DFT results

Within r2SCAN meta-GGA, Ti$_4$AlC$_3$ (P6$_3$/mmc) is found to have a modulus of rigidity (G) of 149 GPa and an E-modulus of 352 GPa.

Within HSE06 hybrid DFT, Li$_3$Cu(SO$_4$)$_2$·2H$_2$O (P1) is found to have a calculated band-gap energy of 4.33 eV.

Ca$_2$YAgAsBr$_5$ (R$\bar{3}$m) was studied in HSE06 hybrid DFT, where its calculated minimum vertical gap between the valence and conduction bands equals 2.56 eV and its calculated SOC-corrected band gap equals 2.28 eV.

Ni$_4$Al$_3$Si (21$\bar{3}$1) (R3) (slab: large) was studied in BEEF-vdW, on RPBE's structures, where its adsorption energy ΔE_Cl calculated with the BEEF-vdW functional equals -1.42 eV, its adsorption energy ΔE$_{ads}$ of OH calculated with the BEEF-vdW functional equals -1.31 eV and its BEEF-vdW adsorption energy of Cl relative to that of OH equals -0.11 eV.

Within a hybrid's calculation of manganese's light (HSE06 ΔSCF on r2SCAN+U's structure, scaled to measurement), Mg3Zn5Hf4O16 (P2) (ion: Mn2+) is found to have a Mn²⁺ emission energy of 2.45 eV.

CrTaO$_4$ (I4$_1$md) was studied in r2SCAN+U, where its maximum atomic magnetic moment μ$_{max}$ equals 2.44 μB, its μ$_{0M}$ equals 0.00 T and its energy advantage of parallel spin alignment over the best alternative arrangement equals -1 meV per magnetic atom.

Within optB86b-vdW, KRu$_{11}$O$_{44}$(BrO$_3$) (P1) is found to have a volume of 15.7 Å³ per atom.

Sc$_5$As$_2$Se (P4/nmm) was studied in r2SCAN meta-GGA, where its E$_{form}$ equals -1.27 eV atom⁻¹.